First-principles data

With r2SCAN+rVV10, we obtain for rhombohedral NaSmSe2 in #166 an electrons per atom (filled shells, Sm 5d) of 1.8, an electrons per atom (filled shells, Se 4p) of 4.9 and a band centre from the valence band top (filled shells, Se 4p) of -1.55 eV.

Calculations on Hf2Zr2C3 in C2/m with r2SCAN meta-GGA yield a mean Bader charge (Hf) of 1.49 e, a mean Bader charge (Zr) of 1.79 e and a mean Bader charge (C) of -2.19 e.

With r2SCAN meta-GGA, we obtain for monoclinic Fe2CoPt8 in #12 a volume of 15 Å³/atom.

Calculations on TaVIrPt in Pmmm with r2SCAN meta-GGA yield a quadrupole coupling size (V) of 0.526 MHz and a highest NQR line (V) of 0.109 MHz.

Calculations on hexagonal CePO4 with r2SCAN+U yield a mean Bader charge (Ce) of 2.30 e, a mean Bader charge (P) of 3.88 e and a mean Bader charge (O) of -1.55 e.

Calculations on rhombohedral Li3Pu3SnS8 in #166 with r2SCAN meta-GGA yield a mean Bader charge (Li) of 0.91 e, a mean Bader charge (Pu) of 1.83 e, a mean Bader charge (Sn) of 1.65 e and a mean Bader charge (S) of -1.23 e.

Calculations on monoclinic LiFeGe2O6 in #15 with r2SCAN+U yield a volume of 11 Å³/atom. Measurements on LiFeGe2O6 (P21/c) find a volume of 11.13 Å³/atom (diffraction).

With r2SCAN meta-GGA, we obtain for triclinic Ca2B2O5 in #2 a mean Bader charge (Ca) of 1.63 e, a mean Bader charge (B) of 2.42 e and a mean Bader charge (O) of -1.62 e.

With r2SCAN meta-GGA, we obtain for monoclinic Li2Bi(CO3)(PO4) in #4 a hole mass (along b) of 0.56 m_e and a hole mass (at 4° from c) of 5.4 m_e.

Calculations on YSb2 in C2/m with r2SCAN+rVV10 yield an interband ε2 (0.5 eV) of 43, an interband ε2 (0.75 eV) of 27, an interband ε2 (1 eV) of 24, an interband ε2 (1.25 eV) of 19, an interband ε2 (1.5 eV) of 15 and an interband ε2 (2 eV) of 12.

Calculations on tetragonal La4YSb5 in #87 with r2SCAN+rVV10 yield an interband ε2 (0.5 eV) of 3.7, an interband ε2 (0.75 eV) of 11, an interband ε2 (1 eV) of 12, an interband ε2 (1.25 eV) of 13, an interband ε2 (1.5 eV) of 12 and an interband ε2 (2 eV) of 9.6.

With r2SCAN+U, we obtain for CsKPuBr6 in Cc a mean Bader charge (Cs) of 0.87 e, a mean Bader charge (K) of 0.89 e, a mean Bader charge (Pu) of 2.10 e and a mean Bader charge (Br) of -0.64 e.